First-principles data

[HSE06] Sr2CaSnTe2Se2 (P2/m, No. 10): calculated band gap = 2.3 eV
[GW (G₀W₀@HSE06)] CsAlS2 (C2/c): calculated band gap = 5.6 eV
[PBEsol] Sr2Ca2Bi2S (I4/mmm, No. 139), -1.5% uniaxial strain along [001]: calculated band gap = 0.6 eV
[r2SCAN] CaAg2SiSTe3 (Cm): calculated band gap = 1.6 eV
[PBEsol] Au2InAlS2Se2 (C2, No. 5) (remark: doubtful: two programs disagree under PBEsol): calculated band gap = 1.4 eV
[HSE06] Zn4CdS5 (I-4m2): calculated band gap = 3.0 eV; vs expt.: Zn4CdS5 (alloy, F-43m): band gap = 3.25 eV (film, 190 nm, optical absorption)
[HSE06+D3(BJ)] YMgNS (R-3m): calculated band gap = 2.7 eV
[PBEsol0] Cs2Al2N2S (C2/m): calculated band gap = 3.1 eV